hexagonal MoTe2
functional: r2SCAN+rVV10
cell parameter a: 3.546 Å
lattice constant c: 14.20 Å
experiment: a = 3.51, c = 14 Å (C7)

AlW3C2 (P63/mmc)
functional: LDA
near-Fermi-level density of states (DOS, window half-width ≈ 0.4 eV): 0.626 states/eV per atom

Ag4K2S3 (C2/m)
functional: LDA
remark: doubtful: it includes the strain energy of another functional's geometry
formation energy: -0.53 eV per atom

BN (P-6m2), freestanding sheet, 3-layer stack
functional: r2SCAN+rVV10
ionization potential (IP): 6.02 eV

ZnFe2LiAs2 (Pmma), (1 1 0) slab, film thickness 3.8 Å
functional: PBEsol
remark: doubtful
surface energy γ: 1.35 J/m2

Ga2ZnO4 spinel
functional: PBEsol
formation energy: -1.89 eV per atom

ordered Al0.25In0.75As (P-43m)
functional: rSCAN
remark: doubtful: it includes the strain energy of another functional's geometry
formation energy: -0.45 eV per atom

LaAgSb2 (P4/nmm), neutral Ag vacancy, 32-atom cell, from the pure elements
functional: PBEsol
formation energy E_f: 0.94 eV

ordered Mg0.25Zn0.75O (R-3m), (11-20) slab, film thickness 7.6 Å
functional: r²SCAN
computed direct gap E_g,dir: 0.707 eV
experiment: Mg0.25Zn0.75O (alloy, P63mc): band gap = 3.83 eV (film, optical absorption)

SnGe (F-43m)
functional: PBEsol
cell parameter a: 6.109 Å
density ρ: 5.575 g/cm3
average nearest-neighbor distance: 2.645 Å
d_min (non-H atoms only): 2.645 Å

MgO (Fm-3m), neutral O vacancy, 32-atom cell
functional: HSE06@PBE
computed largest gap near E_F: 4.121 eV
computed energy gap between occupied and unoccupied states: 4.121 eV
experiment: undoped MgO (rocksalt, Fm-3m): band gap = 7.77 eV (300 K)

NbMo2S3Se3 (P3m1), neutral Mo-on-Nb antisite, 36-atom cell, from the pure elements
functional: PBE+D3(BJ)
formation energy E_f: 0.41 eV

anti-Th3P4-type La4Sb3, neutral missing Sb atom (v_Sb), 28-atom host supercell, La-rich regime
functional: LAK
remark: doubtful: it includes the strain energy of another functional's geometry
formation energy E_f: 0.63 eV

Ca4SrBaF12 (C2/m)
functional: PET-MAD-S 1.6+D3(BJ) (machine-learned potential)
average volume per atom: 14.8 A^3/atom

CoReB (Pnma)
functional: PBEsol
cell parameter a: 5.554 Å
lattice parameter b: 3.275 Å
lattice constant c: 6.424 Å
density ρ: 14.55 g/cm3
average nearest-neighbor distance: 2.150 Å
separation of the closest pair of atoms: 2.063 Å
experiment: a = 5.648, b = 3.221, c = 6.554 Å (diffraction, on the paper's own axes)

AlGa5N6 (Cm), neutral missing N atom (v_N) (site 2 of 6), 24-atom supercell
functional: PBE
average displacement of first-nearest-neighbor atoms away from the defect site: -0.059 Å
displacement d_max of the most displaced host atom: 0.063 Å

ordered W0.5Mo0.5Te2, freestanding sheet
functional: LAK
ionization potential (IP): 4.76 eV

ordered GaP0.4As0.6 (R3m), (11-20) slab, film thickness 7.9 Å
functional: PBEsol
ionization potential (IP): 5.11 eV

InGaSe2 (C2/m)
functional: PET-OMat-S+D3(BJ) (machine-learned potential)
formation energy: -0.48 eV per atom

TiNiSi4 (R-3m), (11-20) surface, 3.6 Å film
functional: PBEsol
E_vac − E_F: 4.33 eV

half-Heusler BiCoHf (F-43m), substitutional Fe impurity at the Co site (Fe_Co), substitution level 1/8
functional: r²SCAN
total magnetization of the cell: 0.999 μ_B
largest local magnetic moment (spin contribution): 1.587 μ_B

ordered Cs0.5K0.5Cl (P4/mmm)
functional: r²SCAN
average volume per atom: 31.8 A^3/atom

Ba2HF3 (R3m)
functional: PBEsol
remark: doubtful
reciprocal of the direction-averaged inverse hole effective mass: 5.227 m0

C, substitutional P impurity (P_C) in a sheet, substitution level 1/32
functional: PBEsol
cell parameter a: 2.474 Å
vertical height h between the lowest and highest atoms: 1.260 Å
doped-site bond distance d_avg, averaged over the 3 nearest neighbours: 1.752 Å
ΔA_atom/A_atom: 1.042 %